Computed values

DFT (r2SCAN) run on rhombohedral magnesium beryllium phosphide (MgBe5P4) (space group R3m, #160) finished: average volume per atom = 13.8 Å^3/atom
DFT (r2SCAN) run on tetragonal LaCoGa intermetallic (space group P4/nmm, #129) finished: average volume per atom = 21.7 Å^3/atom
DFT (r2SCAN) run on orthorhombic manganese rhodium palladium arsenide (Mn3RhPd2As3) (space group Amm2, #38) finished: average volume per atom = 15.8 Å^3/atom
DFT (r2SCAN) run on CsKFe2O4 (space group I-4) finished: ρ_calc = 4.21 g cm⁻³, energy of cohesion = 4.55 eV atom⁻¹
DFT-PBE run on YOsSi (space group P4/nmm) finished: average volume per atom = 19.4 Å^3/atom
r2SCAN+rVV10 run on rhombohedral MnAsTe3 (space group R-3, #148) finished: largest local moment = 4.35 μB, net magnetization = 0.00 T
vdW-DF3-opt2 run on DyCuS2 (space group P3m1) finished: ρ_calc = 6.03 g cm⁻³, formation energy with respect to competing phases = 27 meV per atom
DFT-PBE run on cubic cobalt nickel nitride (Co3NiN) (space group Pm-3m, #221) finished: largest local moment = 1.38 μB, net magnetization = 1.16 T, magnitude of the spin polarization at the Fermi level = 75 %, lowest energy among non-FM spin configurations, referenced to FM = 74 meV per magnetic atom
G₀W₀@HSE06 run on NaYCdO3 (space group C2/m), start: HSE06 finished: smallest direct quasiparticle gap from G0W0 on top of HSE06 = 4.61 eV, difference between the lowest direct and fundamental band gaps (E_dir − Eg) from G₀W₀ on top of HSE06 = 0.07 eV
r2SCAN linear response, mean field run on K2NiBr3Cl (space group Immm) finished: mean-field Néel temperature T_N from linear-response theory = 542 K
DFT (r2SCAN) run on CaYCo10 (space group P6/mmm) finished: net magnetization = 1.39 μB per atom
DFT (r2SCAN) run on tetragonal manganese chromium fluoride (MnCrF4) (space group I4/mcm, #140) finished: net magnetization = 0.17 μB per atom
DFT-PBEsol run on gamma-molybdenum monocarbide, compare: mixture finished: band gap calculated with the PBEsol functional = 0.00 eV [observed: MoC (NaCl type, Fm-3m): band gap 0 eV (a metal, no gap)]
DFT (r2SCAN) run on monoclinic WCuO3F2 (space group Cc, #9) finished: net magnetization = 0.00 μB per atom
DFT (r2SCAN) run on orthorhombic barium manganese zinc phosphide (Ba2Mn3ZnP4) (space group C222, #21) finished: largest local moment = 3.86 μB, net magnetization = 0.27 T
DFT (r2SCAN) run on orthorhombic TiW2Ni2Ir5 intermetallic (space group Amm2, #38) finished: average volume per atom = 13.9 Å^3/atom
hybrid DFT (HSE06) run on triclinic AuLu2O2I3 (space group P-1, #2) finished: theoretical VBM–CBM gap = 3.22 eV
r2SCAN+rVV10 run on SrSn2As2 (space group R-3m) finished: bulk modulus B0 = 48 GPa
DFT (r2SCAN) run on tetragonal K2GeO2F2 (space group I4/mmm, #139) finished: net magnetization = 0.00 μB per atom
DFT (r2SCAN) run on triclinic hafnium nickel rhodium arsenide (Hf5Ni4Rh2As6) (space group P1, #1) finished: ρ_calc = 9.83 g cm⁻³, formation energy with respect to competing phases = 42 meV per atom, energy of cohesion = 5.46 eV atom⁻¹
DFT-PBE run on monoclinic ScLaSiO5 (space group C2/c, #15) finished: average volume per atom = 13.2 Å^3/atom
rev-vdW-DF2 run on monoclinic LiBrO4 (space group P2/c, #13) finished: net magnetization = 0.00 μB per atom
r2SCAN+U run on cubic zinc nickel oxide (Zn3NiO4) (space group Pm-3m, #221) finished: theoretical minimum direct band gap = 1.73 eV
DFT (r2SCAN) run on Rh3In2S2 (space group R-3m) finished: net magnetization = 0.00 μB per atom
r2SCAN+U run on monoclinic tricalcium uranate (space group P2_1/c, #14) finished: formation enthalpy = -3.40 eV atom⁻¹ [observed: Ca3UO6 (phase not stated): formation enthalpy -3305.4 kJ/mol (298.15 K, solution calorimetry)]
G₀W₀@r2SCAN, before the exciton run on tetragonal magnesium fluosilicate (space group I4/m, #87) finished: theoretical Eg (G0W0, no excitonic correction) = 13.38 eV
r2SCAN with independent particles and HSE06's gap, where absorption reaches 1 per μm run on tetragonal lanthanum copper oxysulfide (space group P4/nmm, #129), gap: HSE06, wavelength: 589, thickness: 500 finished: threshold energy hν for an absorption coefficient of 1 per micron = 3.01 eV
r2SCAN+rVV10 run on hexagonal NaSrBi intermetallic (space group P-62m, #189) finished: average volume per atom = 33.0 Å^3/atom
DFT (r2SCAN) run on orthorhombic platinum copper zinc phosphide (Pt3Cu6Zn9P2) (space group Amm2, #38) finished: net magnetization = 0.00 μB per atom
DFT (r2SCAN) run on orthorhombic calcium nickel aluminum hydride (CaNiAl2H2) (space group Pmmn, #59), no spin finished: ρ_calc = 3.22 g cm⁻³, energy of cohesion = 3.53 eV atom⁻¹, density of states at the Fermi level = 0.21 per eV per atom
DD-r2SCANH with spin-orbit coupling run on monoclinic Li2ZrO3 (space group C2/c) finished: theoretical VBM–CBM gap = 6.75 eV [observed: smallest direct gap 5.5 eV (powder, UV-vis diffuse reflectance)]
hybrid DFT (HSE06) run on tetragonal Cu3Sr2O4Cl2 (space group I4/mmm, #139) finished: theoretical minimum direct band gap = 3.62 eV